monoclinic TaSc2C2 (C2/c) was studied in r²SCAN, where its formation energy per atom equals -0.72 eV per atom.
Sc5MoN6 (C2/m) was studied in r²SCAN, where its formation energy per atom equals -1.90 eV per atom.
tetragonal CuHfSi2 (P4/nmm) was studied in r²SCAN, where its formation energy per atom equals -0.48 eV per atom.
Within r²SCAN+rVV10, hexagonal ScSb (scandium monoantimonide) (P63/mmc) is found to have a formation energy per atom of -1.13 eV per atom. Experimentally, ScSb (Fm-3m) has a formation enthalpy of -224 kJ/mol (298 K, direct synthesis calorimetry).
orthorhombic LiGe2N3 (Cmc21) was studied in HSE, where its formation energy per atom equals -0.37 eV per atom.
Within r²SCAN, tetragonal Ag8Pd4Sr (I4/mmm) is found to have a formation energy per atom of -0.18 eV per atom.
Within r²SCAN, orthorhombic Sc4As3Se (Cmmm) is found to have a formation energy per atom of -1.70 eV per atom.
Within r²SCAN, monoclinic RuAs4 (P21/c) is found to have a formation energy per atom of -0.25 eV per atom.
triclinic Ti3Sc4O12 (P-1) was studied in r²SCAN, where its formation energy per atom equals -3.60 eV per atom.
Within r²SCAN+U, LiGdMo2O8 (P2/c) is found to have a formation energy per atom of -2.48 eV per atom.
orthorhombic ordered Sc0.5In0.5N (Pmc21) was studied in HSE, where its formation energy per atom equals -0.85 eV per atom.
hexagonal VMgB4 (P6/mmm) was studied in r²SCAN, where its formation energy per atom equals -0.49 eV per atom.
Within r²SCAN, hexagonal BiTi3 (P63/mmc) (no spin) is found to have a formation energy per atom of -0.12 eV per atom.
Sc5Sb4S (R-3m) was studied in r²SCAN+rVV10, where its formation energy per atom equals -1.30 eV per atom.
Within GGA-PBEsol, monoclinic In5Co2Zr4 (P2/m) is found to have a formation energy per atom of -0.41 eV per atom.
Within r²SCAN, tetragonal OsSr3O7 (P4/mbm) is found to have a formation energy per atom of -2.21 eV per atom.
Within r²SCAN, triclinic Zn6VO16P3 (P1) is found to have a formation energy per atom of -2.13 eV per atom.
monoclinic Al2Zn2S5 (P21) was studied in r²SCANh, where its formation energy per atom equals -1.18 eV per atom.
Within r²SCAN, orthorhombic ZnLiGe (Imm2) is found to have a formation energy per atom of -0.23 eV per atom.
Within r²SCAN+rVV10, tetragonal ordered ZnTe0.5S0.5 (P-4m2) is found to have a formation energy per atom of -0.69 eV per atom.
Within rev-vdW-DF2, rhombohedral GaCuBa2 (R3m) is found to have a formation energy per atom of -0.25 eV per atom.
MgSbF5 (P21/c) was studied in r²SCAN+rVV10, where its formation energy per atom equals -3.06 eV per atom.
InAlAs2 (R3m) was studied in r²SCAN, where its formation energy per atom equals -0.48 eV per atom.
orthorhombic Zn3Sr4Ge (Amm2) was studied in r²SCAN, where its formation energy per atom equals -0.35 eV per atom.
rhombohedral Ca2N (calcium subnitride) (R-3m) was studied in optB86b-vdW, where its formation energy per atom equals -0.91 eV per atom.
TlGaO2 (Ima2) was studied in r²SCANh, where its formation energy per atom equals -1.58 eV per atom.
Within r²SCAN, orthorhombic Ir3Li (Imm2) is found to have a formation energy per atom of -0.20 eV per atom.
orthorhombic Ga2PbO4 (Ama2) was studied in r²SCAN, where its formation energy per atom equals -1.85 eV per atom.
Hf3GaC2 (P63/mmc) was studied in r²SCAN, where its formation energy per atom equals -0.96 eV per atom.
Sr2N (R-3m) was studied in rev-vdW-DF2, where its formation energy per atom equals -0.68 eV per atom.
Within r²SCAN+U, triclinic Ti5Cr5La8Ca2O30 (P-1) is found to have a formation energy per atom of -3.36 eV per atom.
Within r²SCAN+U, monoclinic MnCoSm2O6 (P21/c) is found to have a formation energy per atom of -2.84 eV per atom.